| formula | symmetry | case | method | result | expt. |
|---|---|---|---|---|---|
| orthorhombic YTcRu | Ima2 | - | DFT-r2SCAN | r2SCAN electron-phonon resistivity at 300 K in the lowest-resistivity direction 45.98 uOhm cm; ratio of the largest to the smallest principal resistivity calculated with r2SCAN 1.48; phonon-limited resistivity at 77 K from the Ziman formula (r2SCAN) 10.41 uOhm cm; temperature coefficient of the phonon-limited resistivity at 300 K in r2SCAN 0.350 % per K; Drude momentum relaxation time at T = 300 K calculated with r²SCAN 4.6 fs; plasma energy ħω_p (r2SCAN) 4.39 eV | - |
| tetragonal Hf4TaN5 | I4/m | - | DFT-r2SCAN | density 14.07 g/cm3; energy relative to the most stable decomposition products 97 meV per atom; cohesive energy Ec 7.44 eV per atom; density of states at the Fermi level 0.22 per eV per atom | - |
| trigonal Na2Al4O7 | P-3 | - | PBEsol, of the electrons alone, at long wavelengths | refractive index n 1.732; birefringence Δn 0.012 | - |
| tetragonal NiTiO4 | I4_1md | - | r²SCAN+U | density 4.92 g/cm3 | - |
| Ba4Bi3HgO12 | I41/a | - | r²SCAN+rVV10 | formation enthalpy -2.0 eV per atom | - |
| (10-17)-oriented rhombohedral LiBiS2 surface | R-3m | - | DFT-r2SCAN | surface energy σ 0.3 J/m² | - |
| SnGe2Si | I-42d | - | phonons at Γ and the response to a field (r²SCAN) | static dielectric constant εs (AMSET input) 16.5; effective PO phonon energy ħω_PO 18 meV | - |
| ScVPt6 | Fm-3m | - | DFT-r2SCAN | max. atomic moment 1.67 μB; net magnetization 0.11 T; magnitude of the spin polarization at the Fermi level 43 %; energy change from FM to the most stable non-FM ordering 64.7 meV per magnetic atom | - |
| rhombohedral SrLa2O4 | R-3m | - | DFT-HSE06 | theoretical smallest valence-to-conduction band separation at the same k-point 3.71 eV; theoretical Eg^SOC 3.53 eV; density 5.13 g/cm3; energy relative to the most stable decomposition products 143 meV per atom | - |
| hexagonal Mg3InB4 | P-6m2 | - | DFT-r2SCAN | formation enthalpy -0.2 eV per atom | - |
| InTe | Fm-3m | - | r²SCAN+rVV10 | density 6.79 g/cm3; cohesive energy Ec 2.97 eV per atom; density of states at the Fermi level 0.445 per eV per atom | InTe (I4/mcm): density = 6.29 g/cm³ (298 K) |
| ZrCoIn | P-62m | (11-20) surface | DFT-r2SCAN | surface energy σ 1.8 J/m² | - |
| FeInSn2O6 | R3 | - | DFT-r2SCAN | energy width ΔE of the transparent range above the lowest plasmon resonance 0.00 eV; chroma 15; CIELAB L* 25; a* 10; color coordinate b* -11; minimum plasma frequency over polarization directions 2.51 eV | - |
| orthorhombic Mn2PdAl2B2 | Cmmm | j: 0.95, double counting: fixed, bands: r2scan, kelvin: 600 | r²SCAN+DMFT at 600 K with J = 0.95 eV and a fixed double counting | relative change in resistivity for a tenfold reduction in the assumed scattering rate 16 %; thermoelectric power factor S²σ of the paramagnetic phase at 600 K from DMFT 0.0 μW/(cm K²); paramagnetic-state electron thermal conductivity at 600 K from dynamical mean-field theory 10.6 W/(m·K) | - |
| orthorhombic LaBO3 (lanthanum orthoborate) | Pmma | - | DFT-HSE06 | theoretical smallest valence-to-conduction band separation at the same k-point 6.19 eV; theoretical Eg^SOC 6.19 eV | - |
| CO2 | I-42d | - | DFT-HSE06 | formation enthalpy -0.9 eV per atom | - |
| orthorhombic AlIr5V6O24 | Imm2 | - | r²SCAN+U | density 6.41 g/cm3; energy relative to the most stable decomposition products 63 meV per atom | - |
| orthorhombic V3SiN | Cmcm | - | DFT-r2SCAN | volume 11 A^3/atom | - |
| monoclinic BaSbSe2F | P2_1 | - | DD-r²SCANH with spin-orbit coupling | excess of the smallest direct bandgap over the fundamental bandgap at the DD-r2SCANH level 0.09 eV | - |
| tetragonal Li3CuH4 | I-42m | - | DFT-HSE06 | volume 9 A^3/atom | - |
| pyrochlore Lu2Ti2O7 | Fd-3m | - | DFT-PBEsol | magnetization M 0.0 μB per atom | - |
| tetragonal MgAl2GeSe2 | I-4m2 | - | r²SCAN+rVV10 | magnetization M 0.0 μB per atom | - |
| monoclinic ZnAl2Zr7N11 | Cm | wavelength: 555, thickness: 200 | DFT-r2SCAN | chroma 13; α_sol (flat surface) 59 %; visible light transmission (VLT) at 200 nm film thickness 5 %; hyperbolic bandwidth 0.00 eV; polarization contrast in reflectance at 555 nm 5 points | - |
| rhombohedral AgSe | R-3m | - | DFT-r2SCAN | volume 25 A^3/atom | - |
| monoclinic Pb6ZrO8 | P2_1/c | - | DFT-r2SCAN | density 8.20 g/cm3; energy relative to the most stable decomposition products 31 meV per atom; cohesive energy Ec 4.74 eV per atom | - |
| Ni2CdIn | Fm-3m | spin-orbit: if heavy | r²SCAN with the coupling to phonons | Sommerfeld coefficient γ (r2SCAN, SOC-corrected where applicable) 6.31 mJ/(mol K²) | - |
| NiPtS2 | Pmna | - | r²SCAN with spin-orbit coupling | signed inversion gap at the r2SCAN level (positive if normal, negative if inverted) 1.24 eV | - |
| (110)-oriented tetragonal Cr2AlSi3 surface | P4mm | - | DFT-r2SCAN | vacuum work function 4.6 eV | - |
| tetragonal LiIn2PTe2 | I-4m2 | - | DFT-HSE06 | theoretical smallest valence-to-conduction band separation at the same k-point 1.61 eV | - |
| monoclinic Bi4TaV3O16 | P2 | - | r²SCAN+U | volume 13 A^3/atom | - |
| rhombohedral MgTe (magnesium telluride) | R-3m | - | DFT-r2SCAN | volume 26 A^3/atom | MgTe (P63mc): volume = 32.42 Å³/atom (diffraction) |
| wurtzite-derived BeCN2 | - | - | DFT-r2SCAN | bulk modulus K 327 GPa | - |